orthorhombic Si<sub>3</sub>N<sub>4</sub> (trisilicon tetranitride) (Pnma, No. 62), (100) face by DFT-r2SCAN → E<sub>surf</sub> 1.8 J/m^2 [lab value: Si3N4 (phase not stated): mean surface energy = 1.8 J/m² (clean powder)]
Co3Mo8N12 (P-31m), double counting: fixed, bands: r2scan, kelvin: 600 by r2SCAN+DMFT at 600 K with a fixed double counting, paramagnetic → paramagnetic DMFT band gap 0.0 eV, maximum persistent local magnetic moment along one axis in the paramagnetic state (DMFT) 0.89 Bohr magnetons, highest DMFT-calculated instantaneous local moment along the quantization axis 1.67 Bohr magnetons
monoclinic Hf<sub>2</sub>SiN<sub>4</sub> (C2/m, No. 12) by DFT-r2SCAN → volumetric mass density 9.01 g/cm³, energy relative to the most stable decomposition products 136 meV/atom, atomisation energy per atom 6.76 eV/atom
monoclinic SrSb<sub>2</sub>Te<sub>4</sub> (P2<sub>1</sub>/m, No. 11) by DFT-r2SCAN → volume per atom 39 Å3/atom
orthorhombic MgSrH<sub>4</sub> (Cmc2<sub>1</sub>, No. 36) by DFT-r2SCAN → volume per atom 12 Å3/atom
hexagonal Ti<sub>2</sub>CoTe<sub>5</sub> (P6<sub>3</sub>/mmc, No. 194) by r2SCAN+rVV10 → volume per atom 26 Å3/atom
TiO (P-62m) by r2SCAN+U → volumetric mass density 5.06 g/cm³, Fermi-level density of states 0.101 per eV per atom [lab value: TiO (phase not stated): density = 4.9 g/cm³]
monoclinic MnSnP<sub>2</sub>O<sub>8</sub> (P2<sub>1</sub>/m, No. 11) by r2SCAN+U → volume per atom 12 Å3/atom
orthorhombic Ni<sub>3</sub>CaSe<sub>4</sub> (Imm2, No. 44) by DFT-r2SCAN → net magnetic moment μ 0.0 Bohr magnetons per atom
trigonal Sc<sub>2</sub>FeTlNaS<sub>5</sub> (P3m1, No. 156) by DFT-r2SCAN → enthalpy of formation -1.5 eV/atom
orthorhombic Y<sub>2</sub>Si<sub>5</sub> (Pmmn, No. 59) by DFT-r2SCAN → volume per atom 20 Å3/atom
orthorhombic La<sub>5</sub>P<sub>3</sub>Te (Cmcm, No. 63) by DFT-HSE06 → energy relative to the most stable decomposition products 17 meV/atom
BaCoPtO4 (Cm) by r2SCAN+U → calculated bandgap energy 1.4 eV
MgCo2O3 (Immm) by r2SCAN+U → enthalpy of formation -1.8 eV/atom
orthorhombic CdTe (cadmium(II) telluride) (Pbca, No. 61), (100) face by DFT-r2SCAN → E<sub>surf</sub> 0.2 J/m^2
KAlBi (I41/amd) by DFT-r2SCAN → volumetric mass density 3.79 g/cm³, energy relative to the most stable decomposition products 83 meV/atom, atomisation energy per atom 2.52 eV/atom
orthorhombic Fe<sub>3</sub>Ge (Pmmn, No. 59) by DFT-r2SCAN → volume per atom 12 Å3/atom [lab value: Fe3Ge (P63/mmc): volume = 12.21 Å³/atom (diffraction)]
monoclinic Y<sub>2</sub>Sr<sub>2</sub>O<sub>5</sub> (P2<sub>1</sub>/m, No. 11) by DFT-r2SCAN → enthalpy of formation -3.4 eV/atom
tetragonal Mn<sub>3</sub>BaS<sub>4</sub> (I-42d, No. 122) by DFT-r2SCAN → volume per atom 24 Å3/atom
cubic MnTe<sub>2</sub> (manganese ditelluride) (Fd-3m, No. 227) by DFT-r2SCAN → net magnetic moment μ 1.0 Bohr magnetons per atom
tetragonal Co<sub>18</sub>Lu<sub>13</sub>H<sub>24</sub> (P4/mmm, No. 123) by DFT-r2SCAN (remark: the magnetic order is undecided) → net magnetic moment μ 0.6 Bohr magnetons per atom
rhombohedral Al<sub>3</sub>Au<sub>4</sub>Mg (R3, No. 146) by DFT-r2SCAN → volume per atom 17 Å3/atom
triclinic CaBiAsO<sub>4</sub>Cl<sub>2</sub> (P-1, No. 2) by r2SCAN+rVV10 → enthalpy of formation -1.9 eV/atom
monoclinic KP<sub>3</sub>I<sub>4</sub> (P2<sub>1</sub>/c, No. 14) by r2SCAN+rVV10 → volumetric mass density 3.68 g/cm³, energy relative to the most stable decomposition products 52 meV/atom, atomisation energy per atom 2.58 eV/atom